Calculated properties

Calculations on hexagonal CaPb2 [No. 194] (-3% biaxial strain in the (0001) plane) with PBEsol yield a calculated energy gap of 0.0 eV. Calculations on rhombohedral cobalt aluminide (CoAl) [No. 166] (+2% biaxial strain in the (0001) plane) with LAK yield an average DOS within approximately ±0.2 eV of the Fermi level of 0.506 states/eV per atom, an avg. Fermi velocity v_F of 4.567 10⁵ m/s, a spin polarization near E_F of -45.91 % and a maximum local spin moment of 1.579 Bohr magnetons. With PBEsol, we obtain for Ge3Si3N8 [P-6] a calculated min. direct gap of 2.823 eV. With PBE, we obtain for tetragonal BaCaTi2O6 [No. 99] (-1.5% biaxial strain in the (001) plane) an electron band mass of 0.76 m_e. With revTPSS, we obtain for KLaTi2O6 [P4/mmm] (remark: doubtful: it includes the strain energy of another functional's geometry) an E_f of -3.1 eV/atom. With PW91, we obtain for hexagonal Hf4AlN3 [No. 194] an average DOS within approximately ±0.4 eV of the Fermi level of 0.237 states/eV per atom. With PET-OMat-S (machine-learned potential), we obtain for orthorhombic MgY2NiAg [No. 65] (+3% biaxial strain in the (100) plane) a strain energy of 10.99 meV atom⁻¹ and a mean in-plane normal stress in the tension-positive convention of 2.567 GPa. Calculations on orthorhombic TaWRe2P4 [No. 38] with PET-OMat-S (machine-learned potential) yield a cell volume per atom of 15 Å³/atom. Calculations on orthorhombic Y2Fe5Ni5 [No. 38] with PBE yield a distance from yttrium to the furthest atom in its first coordination sphere of 3.238 Å. With PBE+U, we obtain for TiSiO4 [Fmmm] (remark: doubtful) an electron band mass of 1.46 m_e. With LDA, we obtain for Ta3AlC2 [P63/mmc] (remark: doubtful: it includes the strain energy of another functional's geometry) an E_f of -0.6 eV/atom. With PBEsol, we obtain for tetragonal Pd2Ni3 [No. 139] an average DOS within approximately ±0.2 eV of the Fermi level of 1.630 states/eV per atom, a spin polarization near E_F of -72.31 % and a maximum local spin moment of 0.794 Bohr magnetons. Calculations on rhombohedral NaLiTa2O6 [No. 146] (+1.5% uniaxial strain along [0001]) with HSE06@PBE yield a calculated min. direct gap of 5.199 eV. With LDA, we obtain for tetragonal Ta2TiC3 [No. 139] (remark: doubtful: it includes the strain energy of another functional's geometry) an E_f of -0.8 eV/atom. With MACE-MPA-0 (machine-learned potential), we obtain for cuprite-type silver(I) oxide a cell volume per atom of 19 Å³/atom. As measured, it has a volume of 17.50 Å³/atom (diffraction). Calculations on RbScO2 [P63/mmc] (-4.5% biaxial strain in the (0001) plane, other dimensions held) with PBE yield an average nearest-neighbour interatomic distance of 2.290 Å, a smallest first-neighbour distance of oxygen of 2.127 Å and a distance from oxygen to the furthest atom in its first coordination sphere of 2.127 Å. Calculations on hexagonal InGaSe3 [No. 194] with r2SCAN yield an E_f of -0.5 eV/atom. Calculations on CuAu-ordered AlInAs2 (-0.8% uniaxial strain along [110]) with PBEsol yield a lattice constant a of 4.147 Å, a unit-cell edge length c of 5.892 Å, a calculated density of 4.780 g/cm³, an average nearest-neighbour interatomic distance of 2.510 Å, a smallest first-neighbour distance of indium of 2.616 Å and a distance from indium to the furthest atom in its first coordination sphere of 2.616 Å. Calculations on tetragonal RhCuAl2 [No. 123] with PBE yield an elastic constant C13 of 129.7 GPa, an elastic constant C33 of 182.1 GPa, an elastic constant C44 of 99.20 GPa, a VRH Poisson's ratio of 0.314, a polycrystalline P-wave velocity of 5.876 km s⁻¹ and a transverse acoustic velocity v_T in polycrystalline form of 3.058 km s⁻¹. Calculations on trigonal Cd2BiAsSe6 [No. 157] with PET-OMat-S (machine-learned potential) yield a B_0 of 25 GPa. With TPSS, we obtain for tetragonal CaBi2Pb [No. 123] (-0.5% uniaxial strain along [100]) a cell volume per atom of 31 Å³/atom. With PBE, we obtain for In4PAs2Sb [Pm] a frequency of the lowest Γ-point optical mode (negative values denote imaginary frequencies) of 40.26 1/cm. Calculations on orthorhombic LuSc2N3 [No. 71] (+0.8% uniaxial strain along [001]) with PBE yield a cell volume per atom of 12 Å³/atom. Calculations on monoclinic Mo4S3Se4Te [No. 8] (+1.6% uniaxial strain along [010], other dimensions held) with r²SCAN+rVV10 yield a calculated min. direct gap of 1.053 eV. With SevenNet-0 (machine-learned potential), we obtain for rhombohedral CuAsF4 [No. 166] a cell volume per atom of 13 Å³/atom. Calculations on monoclinic AgInCuSn [No. 6] (-2% uniaxial strain along [001]) with PET-OMAD-S (machine-learned potential) yield a strain energy of 0.660 meV atom⁻¹ and a σ (uniaxial, tension positive) of -0.507 GPa. With LDA, we obtain for tetragonal Zn4HgS5 [No. 119] a B_0 of 83 GPa. With LDA, we obtain for orthorhombic Zr4CN3 [No. 65] an average DOS within approximately ±0.2 eV of the Fermi level of 0.270 states/eV per atom. With PBEsol, we obtain for monoclinic Hf6TaNbC8 [No. 12] a cell volume per atom of 12 Å³/atom. With PBE, we obtain for tetragonal GaBP2 [No. 115] a frequency of the lowest Γ-point optical mode (negative values denote imaginary frequencies) of 86.70 1/cm. Calculations on dhcp aluminum with WC yield a frequency of the lowest Γ-point optical mode (negative values denote imaginary frequencies) of 83.62 1/cm. Calculations on Mg2CdO3 [Immm] (+1.5% biaxial strain in the (001) plane) with PBEsol yield a distance from cadmium to the furthest atom in its first coordination sphere of 2.327 Å and an out-of-plane strain ε_⊥ for the (001) orientation of -0.921 %.